First-principles data

NiAgCu₆ (space group Pmm2), biaxially strained by +2% in the (010) plane | MACE-MPA-0 (machine-learned potential) | average volume per atom 13 Å^3/atom
SrRuO3 (space group P63mc), at 20 GPa | PBEsol | average volume per atom 11 Å^3/atom; vs lab value: SrRuO3 (Pnma) at ambient pressure: volume 12.08 Å³/atom (diffraction)
Pb₃S₂Te (space group P3̄m1), P3m1 ordering, 33% unlike pairs | mBEEF (remark: doubtful: it includes the strain energy of another functional's geometry) | E_rel (reference: P3̄m1 ordering, 33% unlike pairs) -0.110 meV per atom
C6H4N2Se (space group P21/c), at 6 GPa | DD-RSH-CAM | theoretical smallest direct gap 4.809 eV